Computed values

ordered Co2Hf0.5Zr0.5V2 in Cmmm
functional: PBEsol
volume: 14.2 Å³/atom

PbZnNCl in P3m1, +1.5% biaxial strain in the (0001) plane
functional: rev-vdW-DF2
volume: 23.3 Å³/atom

Pt2TaSi in Pmc2_1, +1.5% axial strain in the [001] direction
functional: PET-OMAD-S (machine-learned potential)
volume: 15.5 Å³/atom

HfZr2TiO8 in Pmm2, at 10 GPa
functional: PBE
volume: 10.6 Å³/atom

KTaO3 in Pm-3m, at 4 GPa
functional: LDA
volume: 12.1 Å³/atom
expt.: KTaO3 (Pm-3m) at ambient pressure: volume 12.69 Å³/atom (298 K, diffraction)

Nb2AlNi in Pmm2, at 8 GPa
functional: MACE-MPA-0 (machine-learned potential)
volume: 14.9 Å³/atom

TiSn3S7Se in P3m1
functional: PBE+D3(BJ)
volume: 22.0 Å³/atom

cubic lanthanum aluminate, ε_biax = -2% in the (111) plane
functional: r2SCAN
volume: 10.5 Å³/atom
expt.: unstrained LaAlO3 (Pm-3m): volume 11.11 Å³/atom (diffraction)

TiNbO4 in I-4m2, +1.6% uniaxial strain along [110]
functional: PBEsol
volume: 12.1 Å³/atom

indium monosulfide (InS) in R3m
functional: PBE+D3(BJ)
volume: 26.2 Å³/atom
expt.: InS (Pnnm): volume 23.29 Å³/atom (diffraction)

YAl2InN4 in P2/m
functional: PBEsol
volume: 10.8 Å³/atom

Ca3MnIrO6 in R-3c
functional: PBE+U
volume: 12.6 Å³/atom